Relaxed structures from a DFT study of interstitial Co in Ga2O3 (R-3c)

They can include metastable forms and reference structures, such as a clean host or a free molecule. Learned potentials proposed many of the starting structures, and made any amorphous part.

A periodic cell (CoGa32O48, charge +1, net moment 2 μB), relaxed in HSE06 with forces of up to 0.24 eV/Å left:
81
Lattice="-4.9855 -8.6352 0 -9.971 0 0 -4.9855 -2.8784 -8.9624" pbc="T T T"
Ga -9.99 -8.649 -8.673
Ga -12.482 -4.307 -8.673
Ga -7.476 -4.318 -8.672
Ga -14.966 -8.633 -8.524
O -9.196 -7.063 -7.898
O -11.508 -5.785 -7.898
O -9.241 -4.419 -7.896
O -13.976 -10.079 -7.814
O -9.003 -10.071 -7.837
O -16.712 -8.771 -7.814
O -11.714 -8.763 -7.831
O -14.212 -7.053 -7.811
O -6.51 -5.755 -7.833
O -14.206 -4.447 -7.837
O -11.721 -2.751 -7.831
O -6.737 -2.752 -7.836
Ga -12.478 -7.205 -7
Ga -7.479 -7.198 -7.002
Ga -9.987 -2.868 -7.002
Ga -4.997 -2.88 -7.02
Ga -9.981 -5.754 -6.706
Ga -17.467 -10.077 -6.411
Ga -12.47 -10.08 -6.411
Ga -14.965 -5.752 -6.41
O -15.725 -10.199 -5.595
O -10.742 -10.223 -5.598
O -13.238 -8.514 -5.594
O -8.246 -8.501 -5.598
O -15.941 -7.2 -5.594
O -10.956 -7.237 -5.608
O -13.224 -5.894 -5.597
O -8.215 -5.863 -5.613
O -10.778 -4.177 -5.609
O -5.739 -4.187 -5.598
O -13.467 -2.868 -5.597
O -8.477 -2.881 -5.598
Ga -9.974 -8.679 -4.778
Ga -14.968 -8.637 -4.768
Ga -12.517 -4.305 -4.778
Ga -7.458 -4.29 -4.779
Co -9.982 -5.758 -4.473
Ga -12.507 -7.227 -4.173
Ga -7.448 -7.211 -4.173
Ga -4.997 -2.879 -4.183
Ga -9.991 -2.837 -4.173
O -11.488 -8.634 -3.353
O -6.498 -8.648 -3.355
O -14.227 -7.329 -3.354
O -6.74 -5.622 -3.355
O -4.024 -4.316 -3.358
O -11.72 -3.014 -3.353
O -6.726 -3.002 -3.358
O -9.222 -1.294 -3.353
O -4.239 -1.318 -3.357
O -9.187 -7.342 -3.343
O -11.753 -5.653 -3.339
O -9.008 -4.277 -3.344
Ga -5 -5.764 -2.541
Ga -7.494 -1.436 -2.54
Ga -2.497 -1.439 -2.54
Ga -9.985 -5.761 -2.244
Ga -9.977 -8.649 -1.95
Ga -7.487 -4.311 -1.952
Ga -14.968 -8.637 -1.931
Ga -12.487 -4.319 -1.949
O -13.228 -8.764 -1.115
O -8.244 -8.764 -1.12
O -10.723 -7.097 -1.056
O -5.759 -7.07 -1.115
O -13.454 -5.761 -1.119
O -8.458 -5.732 -1.055
O -10.769 -4.453 -1.054
O -5.753 -4.463 -1.14
O -8.251 -2.754 -1.121
O -3.253 -2.746 -1.138
O -10.961 -1.445 -1.115
O -5.988 -1.438 -1.138
Ga -4.999 -2.883 -0.427
Ga -12.489 -7.198 -0.28
Ga -7.483 -7.21 -0.279
Ga -9.976 -2.867 -0.279

A periodic cell (CoGa32O48, charge +2, net moment 1 μB), relaxed in HSE06 with forces of up to 0.16 eV/Å left:
81
Lattice="-4.9855 -8.6352 0 -9.971 0 0 -4.9855 -2.8784 -8.9624" pbc="T T T"
Ga -9.974 -8.656 -8.681
Ga -12.468 -4.31 -8.678
Ga -7.459 -4.312 -8.686
Ga -14.949 -8.624 -8.496
O -9.167 -7.066 -7.93
O -11.493 -5.793 -7.916
O -9.232 -4.396 -7.925
O -13.946 -10.062 -7.81
O -8.983 -10.076 -7.839
O -16.696 -8.786 -7.808
O -11.682 -8.742 -7.808
O -14.198 -7.044 -7.805
O -6.498 -5.748 -7.837
O -14.188 -4.452 -7.843
O -11.696 -2.776 -7.808
O -6.726 -2.744 -7.844
Ga -12.469 -7.188 -7.005
Ga -7.457 -7.203 -7.025
Ga -9.951 -2.852 -7.025
Ga -4.981 -2.883 -7.031
Ga -9.939 -5.754 -6.778
Ga -17.454 -10.083 -6.409
Ga -12.448 -10.073 -6.414
Ga -14.949 -5.752 -6.414
O -8.234 -5.845 -5.652
O -15.704 -10.231 -5.601
O -10.726 -10.218 -5.598
O -13.197 -8.498 -5.587
O -8.229 -8.495 -5.599
O -15.932 -7.202 -5.601
O -10.859 -7.142 -5.557
O -13.204 -5.902 -5.586
O -5.717 -4.183 -5.61
O -13.45 -2.87 -5.592
O -8.474 -2.885 -5.604
O -10.729 -4.313 -5.547
Ga -9.956 -8.683 -4.787
Ga -14.95 -8.643 -4.775
Ga -12.517 -4.307 -4.769
Ga -7.433 -4.29 -4.812
Co -9.97 -5.758 -4.481
Ga -7.423 -7.209 -4.192
Ga -4.99 -2.874 -4.186
Ga -9.984 -2.833 -4.174
Ga -12.507 -7.226 -4.149
O -11.466 -8.631 -3.357
O -6.49 -8.646 -3.369
O -14.223 -7.333 -3.351
O -9.211 -7.203 -3.414
O -6.736 -5.614 -3.375
O -9.081 -4.375 -3.404
O -4.008 -4.314 -3.36
O -11.711 -3.022 -3.363
O -6.743 -3.019 -3.375
O -9.215 -1.298 -3.364
O -4.236 -1.285 -3.36
O -11.706 -5.672 -3.309
Ga -2.486 -1.433 -2.552
Ga -4.992 -5.765 -2.547
Ga -7.492 -1.443 -2.548
Ga -10.001 -5.762 -2.184
Ga -7.471 -4.328 -1.956
Ga -9.989 -8.664 -1.937
Ga -14.96 -8.633 -1.93
Ga -12.483 -4.313 -1.937
O -8.244 -8.74 -1.153
O -5.742 -4.472 -1.157
O -8.258 -2.775 -1.153
O -3.245 -2.731 -1.153
O -5.994 -1.454 -1.151
O -13.215 -8.772 -1.118
O -5.752 -7.065 -1.118
O -13.442 -5.768 -1.125
O -10.957 -1.44 -1.123
O -10.708 -7.12 -1.036
O -8.447 -5.723 -1.045
O -10.773 -4.45 -1.031
Ga -4.991 -2.892 -0.465
Ga -12.482 -7.204 -0.276
Ga -7.472 -7.206 -0.284
Ga -9.967 -2.861 -0.281

A periodic cell (CoGa32O48, charge +2, net moment 3 μB), relaxed in HSE06:
81
Lattice="-4.9855 -8.6352 0 -9.971 0 0 -4.9855 -2.8784 -8.9624" pbc="T T T"
Ga -9.976 -8.655 -8.685
Ga -12.471 -4.305 -8.684
Ga -7.46 -4.314 -8.685
Ga -14.956 -8.628 -8.465
O -9.169 -7.069 -7.937
O -11.509 -5.796 -7.934
O -9.231 -4.396 -7.932
O -13.958 -10.073 -7.8
O -8.988 -10.07 -7.842
O -16.703 -8.775 -7.797
O -11.687 -8.755 -7.816
O -14.202 -7.048 -7.793
O -6.509 -5.747 -7.823
O -14.19 -4.449 -7.841
O -11.707 -2.767 -7.818
O -6.727 -2.749 -7.841
Ga -12.464 -7.201 -7.01
Ga -7.472 -7.196 -7.013
Ga -9.968 -2.865 -7.016
Ga -4.985 -2.881 -7.04
Ga -9.967 -5.75 -6.814
Ga -17.455 -10.072 -6.413
Ga -12.458 -10.08 -6.413
Ga -14.947 -5.755 -6.411
O -15.711 -10.221 -5.591
O -10.735 -10.229 -5.602
O -13.209 -8.503 -5.588
O -8.237 -8.487 -5.587
O -15.947 -7.191 -5.589
O -10.881 -7.178 -5.618
O -13.197 -5.898 -5.584
O -8.286 -5.834 -5.627
O -10.748 -4.267 -5.616
O -5.717 -4.189 -5.606
O -13.458 -2.858 -5.603
O -8.477 -2.891 -5.589
Ga -9.969 -8.695 -4.799
Ga -14.955 -8.639 -4.772
Ga -12.517 -4.288 -4.799
Ga -7.426 -4.286 -4.804
Co -9.97 -5.758 -4.481
Ga -12.514 -7.23 -4.157
Ga -7.423 -7.229 -4.162
Ga -4.985 -2.878 -4.189
Ga -9.971 -2.822 -4.162
O -6.483 -8.658 -3.358
O -11.463 -8.625 -3.373
O -14.224 -7.327 -3.355
O -6.743 -5.618 -3.377
O -3.993 -4.325 -3.372
O -11.703 -3.029 -3.374
O -6.731 -3.013 -3.373
O -9.205 -1.288 -3.359
O -4.229 -1.295 -3.37
O -9.192 -7.25 -3.346
O -11.655 -5.682 -3.334
O -9.059 -4.338 -3.344
Ga -4.993 -5.762 -2.551
Ga -7.482 -1.436 -2.549
Ga -2.485 -1.444 -2.549
Ga -9.973 -5.767 -2.147
Ga -7.476 -4.315 -1.951
Ga -9.972 -8.651 -1.945
Ga -14.955 -8.635 -1.921
Ga -12.468 -4.32 -1.948
O -5.738 -4.468 -1.168
O -3.237 -2.741 -1.165
O -5.982 -1.444 -1.161
O -13.213 -8.767 -1.12
O -8.233 -8.749 -1.143
O -5.75 -7.067 -1.12
O -13.431 -5.77 -1.139
O -8.253 -2.762 -1.145
O -10.953 -1.446 -1.12
O -10.71 -7.12 -1.029
O -8.431 -5.72 -1.028
O -10.771 -4.448 -1.024
Ga -4.984 -2.888 -0.497
Ga -12.48 -7.202 -0.276
Ga -7.469 -7.212 -0.277
Ga -9.964 -2.861 -0.276

A periodic cell (CoGa32O48, charge +5, net moment 2 μB), relaxed in DD-RSH-CAM:
81
Lattice="-4.9855 -8.6352 0 -9.971 0 0 -4.9855 -2.8784 -8.9624" pbc="T T T"
Ga -9.967 -8.664 -8.679
Ga -12.487 -4.306 -8.679
Ga -7.454 -4.302 -8.68
Ga -14.955 -8.635 -8.435
O -9.138 -7.079 -7.943
O -11.531 -5.817 -7.943
O -9.24 -4.373 -7.941
O -8.971 -10.074 -7.845
O -13.921 -10.039 -7.802
O -16.687 -8.829 -7.801
O -11.663 -8.715 -7.778
O -14.257 -7.037 -7.802
O -6.558 -5.744 -7.781
O -14.206 -4.463 -7.845
O -11.687 -2.808 -7.781
O -6.732 -2.732 -7.844
Ga -7.444 -7.27 -7.077
Ga -12.544 -7.188 -7.076
Ga -4.984 -2.88 -7.053
Ga -9.922 -2.812 -7.076
Ga -9.968 -5.757 -6.909
Ga -17.458 -10.091 -6.419
Ga -12.445 -10.076 -6.419
Ga -14.965 -5.742 -6.42
O -15.706 -10.249 -5.604
O -10.734 -10.238 -5.601
O -13.189 -8.485 -5.604
O -8.222 -8.461 -5.577
O -15.974 -7.182 -5.604
O -13.183 -5.924 -5.58
O -5.712 -4.184 -5.599
O -13.465 -2.858 -5.599
O -8.506 -2.893 -5.576
O -10.708 -7.088 -5.537
O -8.446 -5.737 -5.535
O -10.75 -4.46 -5.535
Ga -9.933 -8.761 -4.788
Ga -14.957 -8.637 -4.772
Ga -12.587 -4.292 -4.786
Ga -7.391 -4.225 -4.786
Co -9.969 -5.757 -4.481
Ga -12.55 -7.292 -4.175
Ga -7.352 -7.224 -4.177
Ga -4.984 -2.88 -4.189
Ga -10.006 -2.757 -4.172
O -6.475 -8.658 -3.363
O -11.434 -8.624 -3.385
O -14.229 -7.333 -3.362
O -9.19 -7.056 -3.427
O -11.493 -5.781 -3.427
O -6.757 -5.593 -3.382
O -9.231 -4.428 -3.423
O -3.966 -4.335 -3.358
O -11.718 -3.056 -3.384
O -6.751 -3.031 -3.358
O -9.206 -1.278 -3.361
O -4.235 -1.268 -3.357
Ga -4.976 -5.774 -2.542
Ga -7.495 -1.441 -2.542
Ga -2.482 -1.425 -2.542
Ga -9.971 -5.757 -2.052
Ga -10.019 -8.705 -1.884
Ga -14.956 -8.636 -1.909
Ga -7.398 -4.328 -1.886
Ga -12.497 -4.245 -1.884
O -8.254 -8.708 -1.181
O -13.382 -5.772 -1.181
O -5.684 -4.48 -1.16
O -8.277 -2.801 -1.182
O -3.253 -2.687 -1.161
O -6.02 -1.478 -1.159
O -13.208 -8.784 -1.117
O -5.734 -7.053 -1.116
O -10.97 -1.442 -1.117
O -10.701 -7.142 -1.022
O -8.409 -5.699 -1.018
O -10.803 -4.437 -1.018
Ga -4.986 -2.882 -0.526
Ga -12.486 -7.214 -0.282
Ga -7.453 -7.21 -0.282
Ga -9.973 -2.852 -0.282

A periodic cell (CoGa32O48, charge +4, net moment 1 μB), relaxed in DD-RSH-CAM:
81
Lattice="-4.9855 -8.6352 0 -9.971 0 0 -4.9855 -2.8784 -8.9624" pbc="T T T"
Ga -9.97 -8.659 -8.683
Ga -12.484 -4.308 -8.682
Ga -7.459 -4.306 -8.681
Ga -14.954 -8.635 -8.446
O -9.147 -7.073 -7.942
O -11.52 -5.812 -7.94
O -9.241 -4.385 -7.939
O -8.973 -10.074 -7.847
O -13.929 -10.048 -7.798
O -16.69 -8.819 -7.798
O -11.67 -8.72 -7.79
O -14.245 -7.04 -7.797
O -6.552 -5.748 -7.79
O -14.206 -4.461 -7.845
O -11.688 -2.801 -7.791
O -6.731 -2.734 -7.845
Ga -7.455 -7.258 -7.058
Ga -12.524 -7.186 -7.054
Ga -9.93 -2.829 -7.056
Ga -4.984 -2.879 -7.045
Ga -9.968 -5.758 -6.879
Ga -17.454 -10.095 -6.418
Ga -12.444 -10.073 -6.416
Ga -14.969 -5.744 -6.415
O -15.704 -10.249 -5.597
O -10.727 -10.226 -5.6
O -13.187 -8.483 -5.597
O -8.219 -8.473 -5.586
O -15.976 -7.184 -5.596
O -13.195 -5.917 -5.584
O -5.725 -4.184 -5.599
O -13.46 -2.869 -5.599
O -8.496 -2.886 -5.583
O -10.734 -7.077 -5.532
O -8.451 -5.763 -5.532
O -10.732 -4.443 -5.531
Ga -9.94 -8.723 -4.793
Ga -14.954 -8.638 -4.767
Ga -12.554 -4.3 -4.789
Ga -7.417 -4.253 -4.788
Co -9.97 -5.758 -4.481
Ga -12.523 -7.264 -4.173
Ga -7.387 -7.216 -4.173
Ga -4.986 -2.878 -4.194
Ga -10 -2.793 -4.168
O -11.444 -8.63 -3.379
O -6.48 -8.648 -3.362
O -14.215 -7.332 -3.362
O -9.209 -7.074 -3.431
O -11.489 -5.753 -3.429
O -6.745 -5.599 -3.378
O -9.206 -4.439 -3.429
O -3.964 -4.333 -3.365
O -11.721 -3.043 -3.375
O -6.753 -3.033 -3.365
O -9.214 -1.29 -3.361
O -4.236 -1.267 -3.365
Ga -4.971 -5.772 -2.546
Ga -7.496 -1.443 -2.546
Ga -2.486 -1.421 -2.543
Ga -9.972 -5.758 -2.083
Ga -10.011 -8.688 -1.905
Ga -14.956 -8.637 -1.916
Ga -12.486 -4.258 -1.904
Ga -7.416 -4.33 -1.908
O -8.252 -8.715 -1.17
O -13.388 -5.768 -1.172
O -5.696 -4.477 -1.164
O -8.27 -2.796 -1.172
O -3.25 -2.697 -1.163
O -6.011 -1.469 -1.163
O -13.209 -8.782 -1.117
O -5.734 -7.055 -1.116
O -10.967 -1.442 -1.115
O -10.699 -7.132 -1.022
O -8.42 -5.705 -1.021
O -10.793 -4.443 -1.019
Ga -4.986 -2.882 -0.515
Ga -12.482 -7.211 -0.28
Ga -7.457 -7.208 -0.279
Ga -9.971 -2.858 -0.279

A periodic cell (CoGa32O48, charge +3, net moment 4 μB), relaxed in DD-RSH-CAM:
81
Lattice="-4.9855 -8.6352 0 -9.971 0 0 -4.9855 -2.8784 -8.9624" pbc="T T T"
Ga -9.977 -8.656 -8.687
Ga -12.477 -4.303 -8.687
Ga -7.458 -4.314 -8.687
Ga -14.955 -8.635 -8.451
O -9.155 -7.074 -7.943
O -11.519 -5.806 -7.943
O -9.237 -4.39 -7.941
O -13.946 -10.065 -7.797
O -8.982 -10.07 -7.846
O -16.697 -8.794 -7.795
O -11.681 -8.738 -7.803
O -14.223 -7.047 -7.796
O -6.53 -5.748 -7.805
O -14.198 -4.455 -7.845
O -11.698 -2.782 -7.805
O -6.73 -2.745 -7.845
Ga -12.497 -7.194 -7.03
Ga -7.463 -7.226 -7.03
Ga -9.951 -2.851 -7.029
Ga -4.985 -2.879 -7.045
Ga -9.97 -5.758 -6.865
Ga -17.453 -10.085 -6.418
Ga -12.452 -10.076 -6.418
Ga -14.961 -5.75 -6.418
O -15.708 -10.235 -5.59
O -10.733 -10.231 -5.605
O -13.198 -8.494 -5.591
O -8.228 -8.48 -5.589
O -15.962 -7.186 -5.59
O -10.807 -7.137 -5.584
O -13.196 -5.909 -5.589
O -8.356 -5.795 -5.584
O -10.747 -4.348 -5.584
O -5.716 -4.186 -5.604
O -13.461 -2.861 -5.603
O -8.486 -2.889 -5.588
Ga -9.955 -8.717 -4.799
Ga -14.955 -8.637 -4.764
Ga -12.54 -4.293 -4.798
Ga -7.415 -4.265 -4.798
Co -9.97 -5.758 -4.481
Ga -12.525 -7.251 -4.164
Ga -7.4 -7.223 -4.164
Ga -4.985 -2.879 -4.198
Ga -9.985 -2.799 -4.162
O -6.479 -8.654 -3.358
O -11.454 -8.627 -3.373
O -14.224 -7.33 -3.357
O -9.194 -7.168 -3.377
O -11.583 -5.721 -3.378
O -6.744 -5.607 -3.372
O -9.133 -4.378 -3.378
O -3.978 -4.33 -3.372
O -11.712 -3.036 -3.372
O -6.742 -3.022 -3.371
O -9.207 -1.284 -3.357
O -4.232 -1.281 -3.371
Ga -4.979 -5.766 -2.543
Ga -7.488 -1.441 -2.543
Ga -2.487 -1.431 -2.543
Ga -9.97 -5.76 -2.096
Ga -9.989 -8.666 -1.931
Ga -14.956 -8.637 -1.917
Ga -12.477 -4.29 -1.932
Ga -7.444 -4.322 -1.932
O -8.242 -8.734 -1.156
O -13.41 -5.768 -1.156
O -5.718 -4.47 -1.166
O -8.26 -2.778 -1.158
O -3.243 -2.722 -1.166
O -5.994 -1.452 -1.165
O -13.21 -8.772 -1.117
O -5.743 -7.061 -1.116
O -10.959 -1.446 -1.116
O -10.704 -7.127 -1.02
O -8.422 -5.711 -1.018
O -10.786 -4.443 -1.019
Ga -4.985 -2.881 -0.51
Ga -12.483 -7.202 -0.274
Ga -7.464 -7.213 -0.274
Ga -9.963 -2.861 -0.275

A periodic cell (CoGa32O48, charge +2, net moment 3 μB), relaxed in DD-RSH-CAM:
81
Lattice="-4.9855 -8.6352 0 -9.971 0 0 -4.9855 -2.8784 -8.9624" pbc="T T T"
Ga -9.974 -8.653 -8.69
Ga -12.476 -4.306 -8.691
Ga -7.461 -4.313 -8.691
Ga -14.956 -8.634 -8.465
O -9.17 -7.067 -7.936
O -11.507 -5.795 -7.938
O -9.233 -4.403 -7.935
O -13.958 -10.076 -7.793
O -8.987 -10.069 -7.842
O -16.701 -8.777 -7.791
O -11.689 -8.754 -7.821
O -14.207 -7.049 -7.791
O -6.512 -5.748 -7.824
O -14.195 -4.451 -7.842
O -11.709 -2.766 -7.823
O -6.728 -2.748 -7.841
Ga -12.467 -7.201 -7.009
Ga -7.472 -7.198 -7.009
Ga -9.973 -2.871 -7.009
Ga -4.984 -2.879 -7.034
Ga -9.97 -5.753 -6.823
Ga -17.456 -10.072 -6.416
Ga -12.463 -10.083 -6.416
Ga -14.951 -5.755 -6.416
O -15.71 -10.222 -5.59
O -10.737 -10.229 -5.605
O -13.209 -8.5 -5.59
O -8.239 -8.487 -5.584
O -15.951 -7.192 -5.589
O -10.875 -7.17 -5.623
O -13.199 -5.898 -5.585
O -8.294 -5.832 -5.627
O -10.746 -4.272 -5.629
O -5.718 -4.19 -5.604
O -13.457 -2.861 -5.604
O -8.475 -2.893 -5.583
Ga -9.975 -8.697 -4.796
Ga -14.956 -8.637 -4.767
Ga -12.514 -4.289 -4.799
Ga -7.425 -4.292 -4.796
Co -9.97 -5.758 -4.481
Ga -12.515 -7.225 -4.165
Ga -7.427 -7.228 -4.162
Ga -4.984 -2.88 -4.194
Ga -9.965 -2.819 -4.165
O -6.483 -8.656 -3.357
O -11.465 -8.623 -3.379
O -14.222 -7.326 -3.357
O -6.742 -5.618 -3.376
O -3.989 -4.324 -3.373
O -11.701 -3.03 -3.377
O -6.732 -3.016 -3.372
O -9.204 -1.288 -3.357
O -4.23 -1.295 -3.372
O -9.194 -7.245 -3.332
O -11.646 -5.684 -3.334
O -9.066 -4.346 -3.338
Ga -4.99 -5.762 -2.545
Ga -7.478 -1.433 -2.546
Ga -2.484 -1.444 -2.545
Ga -9.97 -5.763 -2.139
Ga -9.967 -8.645 -1.952
Ga -12.469 -4.319 -1.952
Ga -7.473 -4.315 -1.952
Ga -14.956 -8.637 -1.928
O -5.733 -4.467 -1.17
O -3.239 -2.739 -1.17
O -5.982 -1.441 -1.169
O -13.212 -8.768 -1.121
O -8.231 -8.751 -1.138
O -5.746 -7.066 -1.119
O -13.428 -5.769 -1.137
O -8.251 -2.762 -1.14
O -10.953 -1.447 -1.12
O -10.707 -7.113 -1.026
O -8.434 -5.721 -1.024
O -10.771 -4.449 -1.025
Ga -4.985 -2.882 -0.496
Ga -12.479 -7.204 -0.27
Ga -7.465 -7.21 -0.27
Ga -9.966 -2.863 -0.271

A periodic cell (CoGa32O48, charge +1, net moment 2 μB), relaxed in DD-RSH-CAM:
81
Lattice="-4.9855 -8.6352 0 -9.971 0 0 -4.9855 -2.8784 -8.9624" pbc="T T T"
Ga -9.989 -8.649 -8.677
Ga -12.482 -4.306 -8.677
Ga -7.476 -4.318 -8.677
Ga -14.967 -8.633 -8.526
O -9.2 -7.065 -7.892
O -11.507 -5.78 -7.891
O -9.238 -4.421 -7.889
O -13.979 -10.077 -7.813
O -9.003 -10.072 -7.839
O -16.71 -8.768 -7.811
O -11.714 -8.763 -7.832
O -14.212 -7.057 -7.81
O -6.51 -5.755 -7.834
O -14.206 -4.446 -7.838
O -11.72 -2.751 -7.832
O -6.737 -2.752 -7.838
Ga -12.479 -7.206 -6.997
Ga -7.479 -7.197 -6.998
Ga -9.987 -2.867 -6.998
Ga -4.997 -2.879 -7.019
Ga -9.981 -5.755 -6.716
Ga -17.466 -10.076 -6.416
Ga -12.472 -10.08 -6.416
Ga -14.964 -5.754 -6.416
O -15.725 -10.201 -5.592
O -10.743 -10.223 -5.6
O -13.237 -8.514 -5.591
O -8.246 -8.502 -5.598
O -15.943 -7.2 -5.59
O -10.958 -7.234 -5.609
O -13.225 -5.894 -5.596
O -8.217 -5.867 -5.612
O -10.774 -4.178 -5.61
O -5.738 -4.189 -5.6
O -13.467 -2.867 -5.599
O -8.477 -2.882 -5.596
Ga -9.976 -8.68 -4.778
Ga -14.968 -8.637 -4.762
Ga -12.516 -4.303 -4.778
Ga -7.456 -4.291 -4.779
Co -9.982 -5.758 -4.474
Ga -12.51 -7.225 -4.173
Ga -7.448 -7.213 -4.173
Ga -4.997 -2.879 -4.189
Ga -9.989 -2.836 -4.173
O -11.488 -8.634 -3.355
O -6.498 -8.649 -3.353
O -14.228 -7.328 -3.351
O -6.74 -5.623 -3.356
O -4.022 -4.316 -3.361
O -11.719 -3.014 -3.354
O -6.727 -3.003 -3.361
O -9.221 -1.293 -3.351
O -4.24 -1.316 -3.36
O -9.191 -7.34 -3.342
O -11.749 -5.649 -3.339
O -9.005 -4.281 -3.343
Ga -5.001 -5.762 -2.536
Ga -7.492 -1.436 -2.535
Ga -2.499 -1.441 -2.535
Ga -9.985 -5.761 -2.234
Ga -9.977 -8.649 -1.954
Ga -12.487 -4.319 -1.953
Ga -7.486 -4.31 -1.955
Ga -14.968 -8.637 -1.932
O -13.228 -8.765 -1.114
O -8.244 -8.766 -1.119
O -10.727 -7.095 -1.062
O -5.759 -7.07 -1.114
O -13.455 -5.761 -1.118
O -8.458 -5.736 -1.06
O -10.765 -4.451 -1.06
O -5.753 -4.46 -1.141
O -8.25 -2.754 -1.12
O -3.256 -2.748 -1.14
O -10.962 -1.445 -1.113
O -5.985 -1.439 -1.139
Ga -4.998 -2.883 -0.425
Ga -12.489 -7.198 -0.275
Ga -7.483 -7.21 -0.275
Ga -9.976 -2.867 -0.274

A periodic cell (CoGa32O48, charge +2, net moment 1 μB), relaxed in DD-RSH-CAM with forces of up to 0.11 eV/Å left:
81
Lattice="-4.9855 -8.6352 0 -9.971 0 0 -4.9855 -2.8784 -8.9624" pbc="T T T"
Ga -9.975 -8.655 -8.687
Ga -12.469 -4.306 -8.685
Ga -7.46 -4.316 -8.69
Ga -14.952 -8.624 -8.484
O -9.174 -7.066 -7.927
O -11.499 -5.791 -7.921
O -9.23 -4.398 -7.922
O -13.952 -10.061 -7.806
O -8.983 -10.075 -7.843
O -16.696 -8.777 -7.801
O -11.684 -8.744 -7.811
O -14.202 -7.049 -7.797
O -6.502 -5.751 -7.833
O -14.188 -4.451 -7.845
O -11.695 -2.771 -7.814
O -6.726 -2.746 -7.846
Ga -12.471 -7.192 -7.003
Ga -7.465 -7.199 -7.012
Ga -9.952 -2.852 -7.02
Ga -4.982 -2.882 -7.034
Ga -9.956 -5.75 -6.803
Ga -17.454 -10.078 -6.417
Ga -12.451 -10.075 -6.419
Ga -14.947 -5.755 -6.419
O -15.706 -10.23 -5.596
O -10.728 -10.22 -5.601
O -13.2 -8.499 -5.584
O -8.23 -8.494 -5.591
O -15.939 -7.196 -5.591
O -10.862 -7.149 -5.58
O -13.201 -5.901 -5.585
O -8.265 -5.84 -5.64
O -10.734 -4.302 -5.574
O -5.717 -4.186 -5.614
O -13.452 -2.867 -5.601
O -8.472 -2.887 -5.599
Ga -9.96 -8.685 -4.787
Ga -14.952 -8.641 -4.764
Ga -12.516 -4.299 -4.781
Ga -7.429 -4.288 -4.808
Co -9.97 -5.758 -4.481
Ga -12.512 -7.228 -4.153
Ga -7.425 -7.217 -4.181
Ga -4.988 -2.876 -4.198
Ga -9.98 -2.831 -4.174
O -11.468 -8.629 -3.362
O -6.488 -8.649 -3.361
O -9.206 -7.214 -3.387
O -6.739 -5.616 -3.377
O -9.079 -4.368 -3.381
O -4.001 -4.32 -3.37
O -11.71 -3.022 -3.371
O -6.74 -3.017 -3.377
O -9.212 -1.296 -3.36
O -4.235 -1.287 -3.366
O -14.223 -7.33 -3.348
O -11.676 -5.676 -3.321
Ga -4.993 -5.761 -2.542
Ga -7.49 -1.442 -2.542
Ga -2.487 -1.438 -2.545
Ga -9.985 -5.766 -2.159
Ga -7.47 -4.324 -1.958
Ga -9.988 -8.665 -1.942
Ga -14.958 -8.634 -1.927
Ga -12.475 -4.317 -1.949
O -5.739 -4.468 -1.164
O -8.256 -2.772 -1.151
O -3.244 -2.74 -1.16
O -5.989 -1.455 -1.155
O -13.214 -8.77 -1.115
O -8.245 -8.745 -1.147
O -5.752 -7.066 -1.117
O -13.438 -5.766 -1.128
O -10.957 -1.442 -1.119
O -10.711 -7.118 -1.04
O -8.441 -5.725 -1.041
O -10.766 -4.45 -1.035
Ga -4.988 -2.893 -0.478
Ga -12.48 -7.2 -0.271
Ga -7.472 -7.21 -0.276
Ga -9.965 -2.861 -0.274

A periodic cell (CoGa32O48, charge +3, net moment 4 μB), relaxed in HSE06 with forces of up to 0.16 eV/Å left:
81
Lattice="-4.9855 -8.6352 0 -9.971 0 0 -4.9855 -2.8784 -8.9624" pbc="T T T"
Ga -9.975 -8.657 -8.684
Ga -12.478 -4.303 -8.684
Ga -7.457 -4.312 -8.684
Ga -14.955 -8.635 -8.448
O -9.153 -7.076 -7.944
O -11.522 -5.806 -7.944
O -9.235 -4.388 -7.942
O -13.946 -10.065 -7.797
O -8.983 -10.071 -7.844
O -16.698 -8.794 -7.796
O -11.679 -8.74 -7.801
O -14.222 -7.046 -7.795
O -6.53 -5.746 -7.802
O -14.198 -4.454 -7.844
O -11.7 -2.783 -7.802
O -6.729 -2.745 -7.843
Ga -12.492 -7.194 -7.028
Ga -7.466 -7.224 -7.028
Ga -9.952 -2.854 -7.028
Ga -4.984 -2.879 -7.045
Ga -9.97 -5.758 -6.855
Ga -17.454 -10.081 -6.413
Ga -12.456 -10.078 -6.414
Ga -14.958 -5.751 -6.414
O -15.708 -10.233 -5.591
O -10.735 -10.23 -5.604
O -13.2 -8.494 -5.59
O -8.23 -8.48 -5.587
O -15.96 -7.187 -5.59
O -10.815 -7.144 -5.593
O -13.196 -5.907 -5.587
O -8.347 -5.799 -5.593
O -10.748 -4.337 -5.593
O -5.717 -4.188 -5.603
O -13.459 -2.861 -5.603
O -8.486 -2.89 -5.586
Ga -9.958 -8.713 -4.803
Ga -14.956 -8.637 -4.768
Ga -12.535 -4.293 -4.801
Ga -7.419 -4.27 -4.801
Co -9.97 -5.758 -4.481
Ga -12.522 -7.246 -4.16
Ga -7.406 -7.223 -4.16
Ga -4.984 -2.879 -4.193
Ga -9.982 -2.803 -4.158
O -6.482 -8.655 -3.359
O -11.455 -8.626 -3.376
O -14.223 -7.328 -3.359
O -9.192 -7.179 -3.368
O -11.593 -5.717 -3.368
O -6.744 -5.609 -3.374
O -9.125 -4.371 -3.368
O -3.98 -4.329 -3.372
O -11.711 -3.037 -3.375
O -6.74 -3.022 -3.371
O -9.205 -1.286 -3.357
O -4.232 -1.283 -3.371
Ga -4.982 -5.766 -2.548
Ga -7.485 -1.438 -2.548
Ga -2.486 -1.435 -2.548
Ga -9.971 -5.759 -2.107
Ga -9.988 -8.662 -1.933
Ga -14.956 -8.637 -1.917
Ga -12.474 -4.292 -1.933
Ga -7.449 -4.323 -1.934
O -8.24 -8.733 -1.16
O -13.41 -5.77 -1.159
O -5.719 -4.471 -1.166
O -8.261 -2.776 -1.16
O -3.242 -2.722 -1.166
O -5.994 -1.451 -1.165
O -13.211 -8.771 -1.118
O -5.743 -7.062 -1.117
O -10.957 -1.445 -1.117
O -10.705 -7.129 -1.019
O -8.419 -5.711 -1.017
O -10.787 -4.44 -1.018
Ga -4.985 -2.882 -0.513
Ga -12.483 -7.204 -0.277
Ga -7.462 -7.213 -0.277
Ga -9.965 -2.859 -0.277
